Cu2MgSnTe4 in I-42m was studied in r2SCAN+rVV10, where its shear modulus equals 19 GPa and its E equals 51 GPa.

V3Cr2B6 in Cmmm was studied in r²SCAN, where its E_form equals -0.70 eV per atom.

Experimentally, Sr2MoO4 (I4/mmm) has a band gap of 0 eV (a metal, no gap). Within r²SCAN, layered perovskite Sr₂MoO₄ is found to have a theoretical E_gap of 0.00 eV.

Lu₃Ni₆Si₂ in Im3̄m was studied in r²SCAN, where its ρ equals 9.78 g/cm^3, its signed distance to the hull of all other phases (positive above) equals -17 meV per atom, its atomisation energy per atom equals 5.25 eV per atom and its Fermi-level density of states equals 0.27 per eV per atom.

Within HSE06, Ni2SiO4 in Fd-3m is found to have a theoretical E_gap of 4.94 eV.

Ti₆PtAu in Pm3̄ was studied in r²SCAN, where its net magnetization equals 0.00 μB per atom.

Ba₈Y₄CuW₃O₂₄ in I4/mmm was studied in r2SCAN+U+rVV10, where its E_form equals -3.11 eV per atom.

Within HSE06, ZnGaAsS in R3m is found to have a theoretical E_gap of 1.92 eV.

When HfW2 (Fd-3m) is measured, the volume is 18.23 Å³/atom (diffraction). Within the RPA on the volume (on r2SCAN's orbitals), C15 HfW₂ in Fd3̄m is found to have a RPA equilibrium volume of 17.98 Å³ per atom.

Within r²SCAN, Hf₃AlO in Cmcm is found to have a compression modulus of 159 GPa.

As measured, Ag2F5 (P-1) has a volume of 13.96 Å³/atom (diffraction). Within HSE06, Ag2F5 in P-1 is found to have an average volume per atom of 15.7 Å³ per atom.

Within r²SCAN, Mn₅Ga₂Al in I4/mmm is found to have a ρ of 6.52 g/cm^3, a signed distance to the hull of all other phases (positive above) of 29 meV per atom, an atomisation energy per atom of 3.38 eV per atom and a Fermi-level density of states of 0.49 per eV per atom.

Within r2SCAN+rVV10, AcAgBi₂ in P4/nmm is found to have a ρ of 10.42 g/cm^3, a signed distance to the hull of all other phases (positive above) of -35 meV per atom, an atomisation energy per atom of 3.70 eV per atom and a Fermi-level density of states of 0.29 per eV per atom.

ZnNi9O10 in P-1 was studied in r2SCAN+U, where its shear modulus equals 104 GPa and its E equals 267 GPa.

Within HSE06, Hf₂TiO₆ in P4₂/mnm is found to have a theoretical E_gap of 4.31 eV.

Within r²SCAN, the (01-11) surface of Fe4CoAl in P3m1 is found to have a surface energy σ of 2.53 J/m^2.